Computed values

[r2SCAN+rVV10] orthorhombic titanium tungsten molybdenum selenide Ti2WMoSe8 (Imm2, No. 44), lead atom occupying a titanium lattice site (Pb_Ti), 1/4 substitution: mean density of states in a window of roughly ±0.4 eV centred on EF = 0.338 states/eV per atom
[r²SCAN] tetragonal Nb5W4Al intermetallic (P4/mmm, No. 123), (1 0 1) face, 12.7 Å thick layer: theoretical band-gap energy = 0.0 eV
[r²SCAN] Pt2Ni2Cu2Al9 (P-3m1), neutral Al vacancy (next to 6 Al, 4 Cu and 1 Pt), 45-atom cell: mean radial displacement of the defect's first coordination shell (positive outward) = -0.049 Å, maximum host-atom displacement = 0.182 Å
[GGA-PBEsol] tetragonal strontium gold tin germanide Sr2Au3Sn4Ge (P-4m2, No. 115), neutral tin self-interstitial (Sn_i), 30-atom simulation cell: maximum host-atom displacement = 1.037 Å
[r²SCAN] monoclinic V2Co3Ni intermetallic (C2, No. 5) (remark: doubtful): mean density of states in a window of roughly ±0.4 eV centred on EF = 0.998 states/eV per atom, spin polarization near the Fermi level = -30.82 %, maximum site-projected spin moment = 1.527 μB, VNi2–VCo2 mixing energy (Immm endmembers as reference) = 16 meV atom⁻¹
[vdW-DF-cx] trigonal Bi4Sb2SeTe8 (P3m1, No. 156), neutral vacant bismuth site (Va_Bi) (site 2 of 4), 45-atom simulation cell (remark: doubtful: the moment doesn't fit the electron count, so bands are partly filled on this k-mesh): theoretical E_LUMO − E_HOMO = 0.000 eV
[HSE] Ca4LaSe5, (001) film, about 15 Å thick ({100} on the underlying cubic axes), with Mg for the outermost Ca: mean density of states in a window of roughly ±0.2 eV centred on EF = 0.160 states/eV per atom
[HSE] Mo3Ni2N (P4132): formation enthalpy = -0.2 eV per atom
[r²SCAN] tetragonal WPt6Cu intermetallic (P4/mmm, No. 123), cobalt atom occupying a platinum lattice site (Co_Pt) (next to 4 Cu and 8 Pt), 1/24 substitution: mean density of states in a window of roughly ±0.4 eV centred on EF = 0.611 states/eV per atom, spin polarization near the Fermi level = -5.68 %, net spin magnetic moment per cell = 2.672 μB, maximum site-projected spin moment = 2.273 μB
[rMS-RPBEl] WMoRh2 (Pmm2), neutral W vacancy, 32-atom cell: mean density of states in a window of roughly ±0.4 eV centred on EF = 0.833 states/eV per atom
[DFT-LDA] Ca2Pd6Ga (C2/m), (001) surface, 17.6 Å film (remark: doubtful: it includes the strain energy of another functional's geometry): specific surface energy = 1.3 J m-2
[r²SCAN] orthorhombic Ge2N2O (Cmc2_1, No. 36), bromine atom occupying an oxygen lattice site (Br_O), dopant: Br, 25%: lattice parameter along the a axis = 9.956 Å, b lattice parameter = 5.837 Å, c = 5.136 Å, ⟨d⟩ from the doped site to its 2 NNs = 2.477 Å, volumetric strain based on volume per atom = 8.123 %
[r²SCAN] tetragonal barium zirconium ruthenium oxide Ba2ZrRuO6 (I4/mmm, No. 139): mean density of states in a window of roughly ±0.4 eV centred on EF = 0.249 states/eV per atom, spin polarization near the Fermi level = -99.53 %, maximum site-projected spin moment = 1.267 μB
[HSE] Cu2HgGeSSe3 (Cm), (010) surface, 12.1 Å film: theoretical lowest direct bandgap = 1.245 eV
[GGA-PBEsol] rhombohedral sodium chromium selenide NaCrSe2 (R3m, No. 160): bulk elastic modulus = 53 GPa
[HSE] triclinic Al2Ga2Te3Se3 (P1, No. 1): V/N = 28 A^3/atom
[r²SCAN] parkerite-type Bi2Ni3Se2, palladium atom occupying a nickel lattice site (Pd_Ni) (site 1 of 3), 1/12 substitution: substitution energy E_sub = -0.3 eV
[r²SCAN] trigonal yttrium silver sulfide YAgS2 (P3m1, No. 156): V/N = 23 A^3/atom
[GGA-PBEsol] monoclinic hafnium niobium molybdenum carbide HfNb2MoC4 (C2/m, No. 12): V/N = 11 A^3/atom
[r²SCAN] tetragonal calcium yttrium silicide CaY3Si8 (P-4m2, No. 115), neutral vacant silicon site (Va_Si) (site 1 of 4), relative to the pure elements, supercell of 24 atoms (remark: doubtful): formation energy = -0.5 eV
[HSE] HfAsP (P4/nmm), (100) surface, 7.2 Å film (remark: doubtful: it includes the strain energy of another functional's geometry): specific surface energy = 1.6 J m-2
[r2SCAN+D3(BJ)] orthorhombic palladium fluoride PdF4 (Cmce, No. 64), two-dimensional crystal, 1-layer-thick film: electron work function = 9.6 eV
[DD-RSH-CAM] CdGeP2 chalcopyrite: theoretical largest Eg near the Fermi energy = 1.685 eV, theoretical E_LUMO − E_HOMO = 1.685 eV [experiment: band gap 1.8 eV]
[optB88-vdW] (11-20) hexagonal hafnium zirconium titanium nitride HfZr2TiN4 surface (P-6m2, No. 187), 4.6 Å thick layer: electron work function = 3.8 eV
[optB86b-vdW+U] rhombohedral sodium lithium iridium chloride Na2LiIrCl6 (R3, No. 146), neutral sodium self-interstitial (Na_i), 40-atom simulation cell: net spin magnetic moment per cell = 0.996 μB, maximum site-projected spin moment = 0.213 μB
[SCAN+rVV10] tetragonal cadmium mercury selenide CdHg3Se4 (I-42m, No. 121), arsenic atom occupying a selenium lattice site (As_Se), 1/16 substitution (remark: doubtful: the moment doesn't fit the electron count, so bands are partly filled on this k-mesh): net spin magnetic moment per cell = 0.518 μB, maximum site-projected spin moment = 0.104 μB
[r2SCAN+D3(BJ)-ATM] (0 1 0) orthorhombic Ag2AsS3 surface (Imm2, No. 44), 22.8 Å thick layer (remark: doubtful: it includes the strain energy of another functional's geometry): specific surface energy = 0.4 J m-2
[optB88-vdW] PtAl4Si (P4/mmm), neutral Pt vacancy, 24-atom cell, from the pure elements (remark: doubtful: it includes the strain energy of another functional's geometry): formation energy = 4.4 eV
[HISS] (0 1 0) orthorhombic hafnium tungsten titanium oxide Hf2WTiO8 surface (Cmm2, No. 35), 10.1 Å thick layer (remark: doubtful: the run may have ended in a false, metastable or unconverged electronic or spin state): electron work function = 4.7 eV
[r2SCAN+rVV10] magnesium manganese oxide MgMn2O8, tungsten atom occupying a manganese lattice site (W_Mn) in a sheet, 1/6 substitution (remark: doubtful: it includes the strain energy of another functional's geometry): substitution energy E_sub = -2.0 eV
[HSE12s] monoclinic Ga6Te3SeS2 (Cm, No. 8): theoretical lowest direct bandgap = 1.797 eV
[r²SCAN] Cu4Zn3Al2 (P-3m1), (10-10) surface, 14.3 Å film (remark: doubtful: the cells may differ in a second way, such as a distortion that only some of them made, so their differences needn't come from the stated change): specific surface energy = 1.3 J m-2